How well do first-principles methods describe CaYb2O4 (Pnma)?

Volume: experiment: 13.37 Å³/atom (diffraction); 13.38 Å³/atom (diffraction) | calculated: r²SCAN 13.22 Å³/atom
Density: experiment: 7.97 g/cm³ (CaFe2O4 type, X-ray density, X-ray diffraction) | calculated: r²SCAN 8.08 g/cm³